With GGA-PBEsol, we obtain for Fe2Ni (I4/mmm) a net magnetic moment μ of 1.81 μB/atom.

With GGA-PBEsol, we obtain for AuTlTe2 (I-4m2) (remark: without LO-TO splitting) a highest-frequency Γ mode without LO–TO splitting of 139 1/cm.

With GGA-PBEsol, we obtain for KCrSe2 (R3m) (lattice parameters set to KTiSe2 values) a net magnetic moment μ of 0.75 μB/atom. Experiment gives unstrained KCrSe2 (R-3m) a saturation moment per atom of 0.6825 μB (in a saturating field, 2 K, vibrating-sample magnetometry).

With GGA-PBE, we obtain for NbMoO4 (I-4m2) a net magnetic moment μ of 0.45 μB/atom.